Compound & Symmetry & Method & Result & lab value \\
\hline
V₃MoSiB₄ & #59 & DFT-PBE & modulus of elasticity in shear 208 GPa; modulus of elasticity 494 GPa & - \\
CaRu₂Ge₂ & #139 & DFT-PBE & formation energy from the elements -0.49 eV/atom & - \\
HfN₂ & #194 & r²SCAN+D4 & density ρ 8.53 g/cm^3; energy above the lowest-energy combination of other phases 745 meV per atom & - \\
CsInTe₂ & #140 & DFT-r2SCAN & density ρ 5.15 g/cm^3; energy above the lowest-energy combination of other phases 14 meV per atom; cohesive energy of the solid 2.83 eV/atom & - \\
Cs₂AgCl₄ & #65 & HSEsol & average volume per atom 31.6 Å^3/atom & - \\
rock-salt MnTe & #225 & r²SCAN+rVV10 & net magnetic moment μ 0.00 Bohr magnetons per atom & - \\
InAlSe3 & Cc & DFT-r2SCAN & formation energy from the elements -0.85 eV/atom & - \\
BaCa2Si3O9 & P-1 & DFT-r2SCAN & formation energy from the elements -3.27 eV/atom & - \\
BiAsO₄ & #152 & DFT-PBE & average volume per atom 17.5 Å^3/atom & BiAsO4 (P21/c): volume = 13.35 Å³/atom (diffraction) \\
TiB₂ & #65 & DFT-r2SCAN & density ρ 4.55 g/cm^3; energy above the lowest-energy combination of other phases 21 meV per atom; cohesive energy of the solid 6.78 eV/atom; N(E_F) 0.06 per eV per atom & TiB2 (P6/mmm): cohesive energy = 445 kcal/mol (derived from the formation enthalpy); TiB2 (hexagonal, hP3, P6/mmm): density = 4.5 g/cm³ \\
Ba3TaTe5 & P-62m & r²SCAN+rVV10 & formation energy from the elements -1.45 eV/atom & - \\
MgVO3 & Cmcm & DFT-r2SCAN & average volume per atom 13.9 Å^3/atom & MgVO3 (Cmmm): volume = 13.88 Å³/atom (diffraction) \\